First-principles data

Task: estimate the r²SCAN result for Hg3STe2 [Imm2].
Answer: density ρ 7.667 g/cc, average nearest-neighbor distance 2.662 Å, unit-cell parameter a 4.508 Å, b 13.54 Å, lattice parameter c 6.308 Å and mean Hg-site bond distance (CN = 4) 2.758 Å

Q: What does r²SCAN give for HfWCu4 [F-43m]?
A: The volume per atom is 13.7 Å^3/atom.

Task: estimate the HSE06 result for Ca6Ge2O [Fm-3m].
Answer: calculated minimum vertical band gap 0.888 eV

Task: estimate the r2SCAN+D3(BJ)-ATM result for TaNS [No. 12].
Answer: volume per atom 19.0 Å^3/atom

As measured, unstrained AlP (F-43m) has a band gap of 2.45 eV (300 K).
Task: estimate the GW (G0W0 from PBE) result for AlP [No. 136] (+3% biaxial strain in (100), no Poisson relaxation).
Answer: calculated energy gap 2.41 eV

As measured, VN (Fm-3m) has a shear modulus of 159 GPa (isotropic average). As measured, VN (NaCl type, Fm-3m) has a Young's modulus of 357 GPa.
Task: estimate the PET-OMAD-S (machine-learned potential) result for WC-type VN [No. 187].
Answer: isotropic shear modulus μ (Hill approximation) 258.0 GPa, modulus of elasticity (Hill average) 605.4 GPa, elastic constant C$_{11}$ 615.0 GPa, elastic constant C$_{12}$ 124.1 GPa, elastic constant C$_{13}$ 126.2 GPa and elastic constant C$_{33}$ 820.7 GPa

Task: estimate the GW (G0W0 from r2SCAN) result for BaPO$_{3}$ [No. 225].
Answer: calculated energy gap 1.87 eV

Task: estimate the MS1 result for K$_{3}$Sc$_{2}$AlSb$_{3}$H$_{3}$ [No. 146].
Answer: formation energy -0.47 eV atom⁻¹

Q: What does LDA give for Ti3Te2 [I4/mmm] (on the lattice of Hf3Te2)?
A: The DOS within ~0.2 eV of E$_{F}$ is 1.006 states/eV per atom.

Q: What does r2SCAN+D3(BJ) give for La$_{2}$YCuO$_{6}$ [No. 10]?
A: The average high-frequency dielectric constant is 5.299 and the mean long-wavelength refractive index is 2.302.

Task: estimate the r²SCAN result for Mg2ZnCdPt2O8 [Imm2] (+1% uniaxial strain along [010]) (remark: without LO-TO splitting).
Answer: highest-frequency Γ mode without LO–TO splitting 680 cm-1

When InCuSe2 (I-42d) is measured, the highest zone-centre phonon is 212 cm⁻¹ (unpolarised far-infrared reflectivity).
Q: What does optPBE-vdW give for InCuSe$_{2}$ [No. 166] (remark: without LO-TO splitting)?
A: The highest-frequency Γ mode without LO–TO splitting is 295 cm-1.